First-principles data

We ran r²SCAN on N1 Ta1 in P63/mmc (-1% equibiaxial strain in (11-20)) and found that its volume per atom is 10.5 Å3/atom. Experiment gives unstrained N1 Ta1 (P63/mmc) a volume of 9.89 Å³/atom (diffraction).

We ran r²SCAN on HfZrN2 in C2 and found that its formation enthalpy is -2.00 eV per atom.

We ran GGA-PBE on Al3 As1 P2 in P3m1 and found that its frequency of the lowest Γ-point optical mode (negative values denote imaginary frequencies) is 80.31 cm⁻¹.

When Pb3 Si5 in Amm2 is calculated with GGA-PBE, the density of states N(E) averaged over approximately EF ± 0.2 eV is 0.262 states/eV per atom.

We ran GGA-PBEsol on Cu1 Na1 O1 in I4/mmm and found that its unit cell dimension a is 8.749 Å, its unit-cell parameter c is 4.690 Å, its mass density is 3.794 g/cm3, its avg. NN distance rNN is 2.003 Å, its minimum first-shell distance around Na is 2.360 Å and its d_max from Na to its first coordination shell is 2.360 Å. Experiment gives it a = 8.861, c = 4.666 Å (diffraction).

When S6 W2 Zr1 in P3m1 is calculated with PBE+D3(BJ), the unit cell dimension a is 3.271 Å, the unit-cell parameter c is 17.93 Å, the mass density is 6.513 g/cm3, the avg. NN distance rNN is 2.457 Å, the minimum first-shell distance around W is 2.430 Å and the d_max from W to its first coordination shell is 2.433 Å.

We ran GGA-PBEsol on Br3 Cl1 Cu4 in Pm-3m and found that its frequency of the lowest Γ-point optical mode (negative values denote imaginary frequencies) is -45.27 cm⁻¹.

We ran GGA-PBEsol on β-Ge3N4 in P63/m and found that its volume per atom is 12.4 Å3/atom.

When La2 Li1 Na1 O12 Ti4 in P1 is calculated with GGA-PBEsol, the theoretical minimum direct energy gap is 2.276 eV.

When a free-standing 2D crystal of Bi2 S3 is calculated with DFT-LDA, the harmonic mean of the directional hole effective masses is 0.834 m0.

When PdCo2B in Pnma is calculated with MACE-MPA-0 (machine-learned potential), the bulk modulus is 211 GPa.

When 1T-LiTiS2 is calculated with GGA-PBEsol, the density of states N(E) averaged over approximately EF ± 0.4 eV is 0.457 states/eV per atom.

We ran GGA-PBE on TiNbSi4 in Amm2 (remark: doubtful: it includes the strain energy of another functional's geometry) and found that its formation enthalpy is -0.46 eV per atom.

When Ga1 In2 O6 Sc1 in R3 is calculated with GGA-PBEsol, the harmonic mean of the directional hole effective masses is 1.998 m0.

We ran GFN1-xTB (tight binding) on C1 Si1 in P-6m2 (-2% [1-100] uniaxial strain) and found that its volume per atom is 15.8 Å3/atom. Experimentally, unstrained C1 Si1 (R3m) has a volume of 10.35 Å³/atom (diffraction).

We ran r²SCAN on fluorite-type PtAl2 in Fm-3m and found that its formation enthalpy is -0.98 eV per atom. When it is measured, the formation enthalpy is -252 kJ/mol (quoted from the de Boer and Pretorius compilations).

When CdGeO3 in R-3c (+2% biaxial strain in the (0001) plane) is calculated with r²SCAN, the theoretical band gap is 1.43 eV.

We ran DFT-LDA on C1 Ge5 in I-4m2 and found that its density of states N(E) averaged over approximately EF ± 0.2 eV is 0.105 states/eV per atom.

When Al2 Cu1 Ir1 Ni2 in P-4m2 is calculated with GGA-PBEsol, the volume per atom is 14.9 Å3/atom.

When GeSi2O6 in C2 (+1% biaxial strain in the (001) plane) is calculated with GGA-PBE, the volume per atom is 13.9 Å3/atom.

When Co1 P1 Y1 in P63/mmc is calculated with GGA-PBE, the unit cell dimension a is 3.836 Å and the unit-cell parameter c is 15.95 Å.

We ran GGA-PBE on K2 Li8 Nb1 O10 Sb1 in P1 and found that its harmonic mean of the directional hole effective masses is 2.554 m0.

We ran rVV10 on Al1 As2 In1 in P-3m1 and found that its volume per atom is 26.5 Å3/atom.

We ran SevenNet-0 (machine-learned potential) on O5 Sn1 W1 in Pm (-1.2% [100] uniaxial strain) and found that its volume per atom is 14.1 Å3/atom.